Calculated properties

KLa2NbO6 (space group C2/m) (+3% biaxial strain in the (010) plane, other dimensions held) was studied in r²SCAN+D3(BJ), where its calculated band gap Eg equals 4.15 eV.
Within r²SCAN0, Zr2Te3SeCl4 (space group Cm) (+1.5% shear strain between [100] and [010]) is found to have a calculated band gap Eg of 2.31 eV.
KGaPH (space group P3m1) was studied in GGA-PBEsol, where its calculated band gap Eg equals 1.85 eV.
Sr2Se3 (space group I41md) was studied in BLYP, where its calculated band gap Eg equals 0.40 eV.
OsPdP (space group F-43m, #216) was studied in PBEsol+DMFT, where its calculated band gap Eg equals 0.00 eV.
Within r²SCAN+SOC, Cd2InN (space group R-3m, #166) is found to have a calculated band gap Eg of 0.00 eV.
Within HSE, YZrTi2P2 (space group I4mm, #107) (fixed ScZrTi2P2 cell) is found to have a calculated band gap Eg of 0.00 eV.
Cu2ZrBi2 (space group P-3m1, #164) was studied in WC, where its calculated band gap Eg equals 0.00 eV.
HfZrSn2O8 (space group Immm) was studied in GW (G₀W₀@HSE06), where its calculated band gap Eg equals 4.58 eV.
Ga2Al3P2Bi3 (space group R3m, #160) (fixed Ga2Al3P2Sb3 cell) was studied in r²SCAN+SOC (remark: doubtful: the gap is so narrow that the bands may be crossed or inverted), where its calculated band gap Eg equals 0.02 eV.
LiLaS2 (space group R-3m, #166) was studied in PBE0-1/3, where its calculated band gap Eg equals 4.26 eV.
Within N12-SX, CdIn2S4 (space group I4/m, #87) is found to have a calculated band gap Eg of 2.56 eV. When CdIn2S4 (spinel, Fd-3m) is measured, the band gap is 2.28 eV (300 K, indirect, allowed, optical).
Within DFT-LDA, Cd2Zn3S5 (space group R3m, #160) is found to have a calculated band gap Eg of 1.13 eV.
Mn3VSe8 (space group P-3m1, #164) was studied in HSE, where its calculated band gap Eg equals 0.00 eV.
alpha-Bi2Te3 (under uniaxial strain of -3.6% in the [1-100] direction) was studied in HSE06+D3, where its calculated band gap Eg equals 0.88 eV. In experiments on unstrained Bi2Te3 (rhombohedral, R-3m), the band gap is 0.14 eV (ceramic, 300 K, FTIR optical absorption).
CoNiTe4 (space group P21/c, #14) was studied in HSE12, where its calculated band gap Eg equals 0.00 eV.
CsTlGeCl5Br (space group Imm2, #44) was studied in GGA-PBEsol, where its calculated band gap Eg equals 1.57 eV.
Within HSE, NaCuS (space group P63/mmc, #194) is found to have a calculated band gap Eg of 1.47 eV.
Within DD-r²SCANH, MgHfN2 (space group I41/amd, #141) is found to have a calculated band gap Eg of 2.03 eV.
CoPSe (space group Pmn21, #31) was studied in HSE (remark: doubtful), where its calculated band gap Eg equals 0.71 eV.
Within DFT-LDA, Zr3NbC2N2 (space group P-6m2, #187) is found to have a calculated band gap Eg of 0.00 eV.
CaZrGeO5 (space group C2/c, #15) (+1.6% equibiaxial strain in (001), other strain components zero) was studied in DD-RSH-CAM, where its calculated band gap Eg equals 7.29 eV.
Y2ZnAl3 (space group P63/mmc, #194) was studied in HSE, where its calculated band gap Eg equals 0.00 eV.
Within DD-RSH-CAM, Ga4Al3PAs6 (space group R3m) is found to have a calculated band gap Eg of 1.91 eV.